According to r2SCAN, NaAuTe (P6_3/mmc, hexagonal) (remark: without LO-TO splitting) has a highest-frequency Γ mode without LO–TO splitting of 129 1/cm.

At the r2SCAN level, a 2D sheet of PbIn2Te4 (on the lattice of PbBi2Te4) shows an E_vac − E_CBM of 5.4 eV.

At the r2SCAN level, W3GeSi5 (Fmm2, orthorhombic) shows a unit-cell edge length a of 4.574 Å, a lattice constant b of 13.72 Å, a lattice constant c of 7.862 Å, a density of 10.30 g cm⁻³, a mean nearest-neighbor separation of 2.590 Å and a shortest center-to-vertex distance in the Si coordination polyhedron of 2.580 Å.

At the SevenNet-l3i5 (machine-learned potential) level, MnFe2Ga (I4/mmm) shows an E_form of -0.1 eV atom⁻¹.

At the PBEsol level, PtAg3 (Pm-3m, cubic) shows an average band velocity magnitude at EF of 8.407 10⁵ m/s.

At the LDA level, lithium iron nitride (Li3FeN2) (Ibam, orthorhombic) (+2.4% uniaxial strain along [010]) shows a density of states N(E) averaged over approximately EF ± 0.4 eV of 0.433 states/eV per atom, a spin polarization near the Fermi level of -8.66 % and a maximum spin magnetic moment on a single atom of 0.174 Bohr magnetons.

According to r2SCAN+rVV10, PbZnSe2 (Cm) has a unit-cell edge length a of 11.87 Å, a lattice constant b of 4.053 Å, a lattice constant c of 4.618 Å, a density of 6.441 g cm⁻³, a mean nearest-neighbor separation of 2.506 Å and a β (conventional cell) of 92.17 °.

According to HSE06@PBE, ordered In0.5Al0.5N (P3m1, trigonal) (-2% biaxial strain in the (10-10) plane) has a calculated minimum vertical band gap of 2.144 eV. In the lab, In0.5Al0.5N (alloy, wurtzite, P63mc) shows an optical gap of 2.56 eV (film, sputtered on sapphire, degenerate n-type 10^20-10^21 cm-3, Burstein-Moss shifted).

At the PET-OMat-S (machine-learned potential) level, Si2GeN4 (P2_1/m, monoclinic) (+1% uniaxial strain along [100]) shows a total energy per atom referenced to zero strain of 0.872 meV per atom and a uniaxial stress (tension positive) of 2.526 GPa.

According to PET-MAD-S 1.6 (machine-learned potential), molybdenum monocarbide (MoC) (P6_3/mmc, hexagonal) (at 10 GPa) has a volume of 10 Å³ per atom.

At the r2SCAN level, Li6AsPO8 (P23) shows a density of 2.911 g cm⁻³, a mean nearest-neighbor separation of 1.772 Å, a unit-cell edge length a of 5.397 Å and a mean Li-site bond distance (CN = 4) of 2.038 Å.

According to PBEsol, KLiTa2O6 (R3) (+3% uniaxial strain along [0001], other dimensions held) has a mean nearest-neighbor separation of 2.013 Å, a shortest center-to-vertex distance in the Ta coordination polyhedron of 1.906 Å and a distance from tantalum to the furthest atom in its first coordination sphere of 2.117 Å.

At the PET-MAD-S 1.6 (machine-learned potential) level, HfPtSi (F-43m) (-1% biaxial strain in the (110) plane) shows a volume of 18 Å³ per atom. In the lab, unstrained HfPtSi (Pnma) shows a volume of 15.91 Å³/atom (diffraction).

At the LDA level, lead metasilicate (PbSiO3) (Pm-3m, cubic) shows a VRH Poisson's ratio of 0.253, a polycrystalline P-wave velocity of 6.695 km/s, a vt (polycrystal) of 3.851 km/s and a ΘD (elastic) of 591.6 K.

At the PET-OMAD-S (machine-learned potential) level, cubic perovskite rubidium zinc fluoride (+2% biaxial strain in the (110) plane, other dimensions held) shows a total energy per atom referenced to zero strain of 5.855 meV per atom and an avg. in-plane stress (+ = tension) of 3.222 GPa.

According to PET-OMAD-S (machine-learned potential), A15 Mo3Ga (Pm-3n, cubic) (+2.4% biaxial strain in the (110) plane) has a volume of 15 Å³ per atom. Experiment gives unstrained Mo3Ga (Pm-3n) a volume of 15.06 Å³/atom (40 K, diffraction).